Computed values

cesium peroxide in Immm (biaxial ε∥ = +1.2%, (001) plane) was studied in HSE06@PBE, where its calculated smallest direct gap equals 3.381 eV.

When SiC (3C, F-43m) at ambient pressure is measured, the smallest direct gap is 5.8 eV (X5v-X1c critical point transition, assigned with band calculation, reflectivity). 3C-silicon carbide (at 20 GPa) was studied in GGA-PBEsol, where its calculated smallest direct gap equals 4.540 eV.

As measured, unstrained CaF2 (Fm-3m) has a smallest direct gap of 12.1 eV (far-UV reflectance). Within HSE, CaF2 in Fm-3m (-0.5% biaxial strain in the (001) plane) is found to have a calculated smallest direct gap of 9.783 eV.

Measurements on unstrained CdSe (sphalerite, F-43m) find a band gap of 1.7 eV (300 K, direct). Within rSCAN, zinc-blende cadmium selenide (-2.4% axial strain along [001] at fixed cross-section) is found to have a calculated smallest direct gap of 0.990 eV.

In the lab, AlP (zincblende, F-43m) at ambient pressure shows a smallest direct gap of 3.62 eV (298 K). Within PBE0, zinc-blende AlP in F-43m (at 3 GPa) is found to have a calculated smallest direct gap of 5.208 eV.

Within GW (G₀W₀@PBE), ScAlN₂ in P4̄m2 is found to have a calculated smallest direct gap of 4.203 eV.

ZnHgSe₂ in P3m1 was studied in r²SCAN, where its calculated smallest direct gap equals 0.238 eV.

Experiment gives unstrained InP (sphalerite, F-43m) a band gap of 1.35 eV (at Γ). Within GW (G₀W₀@PBE), cubic indium(III) phosphide in F4̄3m ((001) plane strained biaxially by -1.5%, remaining dimensions unchanged) is found to have a calculated smallest direct gap of 1.342 eV.

AlBNAs in R3m was studied in GGA-PBEsol, where its calculated smallest direct gap equals 0.575 eV.

Within HSE, InAlSb₂ in P4̄m2 (biaxial ε∥ = -1.5%, (001) plane) is found to have a calculated smallest direct gap of 1.355 eV.

Experimentally, B (amorphous) has a smallest direct gap of 1.38 eV (film, from spectral dependence of imaginary permittivity, optical constants). Within HSE, alpha-boron is found to have a calculated smallest direct gap of 2.502 eV.

Experiment gives CdTe (F-43m) a band gap of 1.5 eV (zinc blende). zinc-blende cadmium telluride in F4̄3m was studied in HSE06@PBE, where its calculated smallest direct gap equals 1.436 eV.